## RhPtCu₂ (space group P4/mmm), lattice fixed to that of RhPtAl₂
DFT (PBEsol) results
intraband plasma frequency ω_p (E ∥ c): 5.854 eV
direction-averaged ρλ: 7.060 10⁻¹⁶ Ω m²
(ρλ)_ab: 7.393 10⁻¹⁶ Ω m²
out-of-plane (c-axis) ρλ product: 6.476 10⁻¹⁶ Ω m²

## CoFe₂Ni (space group P4mm)
DFT (PBE) results
intraband plasma frequency ω_p (E ∥ c): 5.528 eV
direction-averaged ρλ: 7.182 10⁻¹⁶ Ω m²
(ρλ)_ab: 6.814 10⁻¹⁶ Ω m²
out-of-plane (c-axis) ρλ product: 8.054 10⁻¹⁶ Ω m²

## PdPtNi (space group P3m1)
DFT (PBEsol) results
intraband plasma frequency ω_p (E ∥ c): 6.139 eV
direction-averaged ρλ: 5.158 10⁻¹⁶ Ω m²
(ρλ)_ab: 4.749 10⁻¹⁶ Ω m²
out-of-plane (c-axis) ρλ product: 6.231 10⁻¹⁶ Ω m²

## Co₃Ag (space group P6̄m2)
DFT (PBEsol) results
intraband plasma frequency ω_p (E ∥ c): 4.982 eV
direction-averaged ρλ: 7.945 10⁻¹⁶ Ω m²
(ρλ)_ab: 6.926 10⁻¹⁶ Ω m²
out-of-plane (c-axis) ρλ product: 11.26 10⁻¹⁶ Ω m²

## CuCo (space group P3m1)
DFT (PBE) results
intraband plasma frequency ω_p (E ∥ c): 5.521 eV
direction-averaged ρλ: 8.164 10⁻¹⁶ Ω m²
(ρλ)_ab: 7.029 10⁻¹⁶ Ω m²
out-of-plane (c-axis) ρλ product: 12.06 10⁻¹⁶ Ω m²

## RuIrCo₂ (space group P4/mmm), lattice fixed to that of TaIrCo₂
DFT (PBEsol) results
intraband plasma frequency ω_p (E ∥ c): 6.914 eV
direction-averaged ρλ: 4.850 10⁻¹⁶ Ω m²
(ρλ)_ab: 4.857 10⁻¹⁶ Ω m²
out-of-plane (c-axis) ρλ product: 4.836 10⁻¹⁶ Ω m²

## AgCu2Co (space group P-6m2)
DFT (PBEsol) results
intraband plasma frequency ω_p (E ∥ c): 6.395 eV
direction-averaged ρλ: 8.372 10⁻¹⁶ Ω m²
(ρλ)_ab: 7.942 10⁻¹⁶ Ω m²
out-of-plane (c-axis) ρλ product: 9.391 10⁻¹⁶ Ω m²

## CoPtMnNi (space group P4mm)
DFT (PBE) results
intraband plasma frequency ω_p (E ∥ c): 4.391 eV
direction-averaged ρλ: 7.116 10⁻¹⁶ Ω m²
(ρλ)_ab: 6.789 10⁻¹⁶ Ω m²
out-of-plane (c-axis) ρλ product: 7.874 10⁻¹⁶ Ω m²

## RhNi₂ (space group P3̄m1)
DFT (PBEsol) results
intraband plasma frequency ω_p (E ∥ c): 6.317 eV
direction-averaged ρλ: 4.619 10⁻¹⁶ Ω m²
(ρλ)_ab: 4.370 10⁻¹⁶ Ω m²
out-of-plane (c-axis) ρλ product: 5.213 10⁻¹⁶ Ω m²

## TaNbGe (space group P3m1)
DFT (PBE) results
remark: doubtful
intraband plasma frequency ω_p (E ∥ c): 4.467 eV
direction-averaged ρλ: 15.10 10⁻¹⁶ Ω m²
(ρλ)_ab: 14.73 10⁻¹⁶ Ω m²
out-of-plane (c-axis) ρλ product: 15.92 10⁻¹⁶ Ω m²

## CoPtNi₂ (space group P4mm)
DFT (PBE) results
intraband plasma frequency ω_p (E ∥ c): 5.170 eV
direction-averaged ρλ: 5.926 10⁻¹⁶ Ω m²
(ρλ)_ab: 5.021 10⁻¹⁶ Ω m²
out-of-plane (c-axis) ρλ product: 9.270 10⁻¹⁶ Ω m²

## 1T-VTe2 (space group P-3m1)
PBE+D3(BJ) results
intraband plasma frequency ω_p (E ∥ c): 1.986 eV
direction-averaged ρλ: 20.96 10⁻¹⁶ Ω m²
(ρλ)_ab: 16.55 10⁻¹⁶ Ω m²
out-of-plane (c-axis) ρλ product: 44.88 10⁻¹⁶ Ω m²

## TiRuNiAl (space group P4mm)
DFT (PBEsol) results
remark: doubtful
intraband plasma frequency ω_p (E ∥ c): 1.600 eV
out-of-plane (c-axis) ρλ product: 102.3 10⁻¹⁶ Ω m²

## TiNbRuCo (space group P4mm)
DFT (PBE) results
intraband plasma frequency ω_p (E ∥ c): 3.772 eV
direction-averaged ρλ: 12.14 10⁻¹⁶ Ω m²
(ρλ)_ab: 11.34 10⁻¹⁶ Ω m²
out-of-plane (c-axis) ρλ product: 14.13 10⁻¹⁶ Ω m²

## ordered HfSe₁.₅Te₀.₅ (space group P3m1), lattice fixed to that of Pt₂Se₃Te
PBE+D3(BJ) results
remark: doubtful
intraband plasma frequency ω_p (E ∥ c): 1.413 eV
out-of-plane (c-axis) ρλ product: 101.0 10⁻¹⁶ Ω m²

## TaSe₂ (tantalum(IV) selenide) (space group R3̄m)
PBE+D3(BJ) results
remark: doubtful
intraband plasma frequency ω_p (E ∥ c): 2.291 eV
experiment: TaSe2 (P63/mmc): plasma energy = 0.746 eV (single crystal, along c, polarised reflectivity)